Computed values

β-Ag3VO4 | HSE06 | theoretical bandgap energy 2.09 eV
rhombohedral Y4PdAu2Zn (R-3m), uniaxially strained by -2% along [11-20] | HISS | theoretical bandgap energy 0.00 eV
GaB4AsSb4 (Cm), -3.6% biaxial strain in the (001) plane, other dimensions held | mBEEF | theoretical bandgap energy 0.00 eV
Ge3Sn4C5 (P3m1) | PBEsol | theoretical bandgap energy 0.00 eV
C5FeO5 (C2/c) | TASK | theoretical bandgap energy 4.46 eV
Co3BSn (Pm-3m) | v2-sregTM | theoretical bandgap energy 0.00 eV
monoclinic ordered Ga0.8Al0.2Sb (Cm) | r2SCAN | theoretical bandgap energy 0.51 eV [measured: Ga0.8Al0.2Sb (alloy, F-43m): band gap = 0.94 eV (300 K, cast ingot, p-type 8.6e17 to 2.8e18 cm-3, optical)]
hexagonal MnFeGe, uniaxially strained by +2% along [1-100] | PBEsol+DMFT | theoretical bandgap energy 0.00 eV
orthorhombic W4Ta3ReSn4 (Amm2), same cell size and shape as W4ReMo3Sn4 | HSE06 | theoretical bandgap energy 0.00 eV
rhombohedral CoPd (R-3m), 6 GPa | LDA | theoretical bandgap energy 0.00 eV [measured: Pd0.5Co0.5 (alloy) at ambient pressure: band gap = 0 eV (metallic, no gap)]
tetragonal Cu2HgSnS4 (I-42m), uniaxial ε_[100] = -4.5%, ε⊥ = 0 | PBEsol+D3(BJ) | theoretical bandgap energy 0.00 eV [measured: unstrained Cu2HgSnS4 (I-42m): band gap = 0.83 eV (powder, UV/Vis/NIR diffuse reflectance)]
monoclinic Pb6STe5 (C2/m), under biaxial strain of -2% in the (010) plane | HSE06 | theoretical bandgap energy 0.90 eV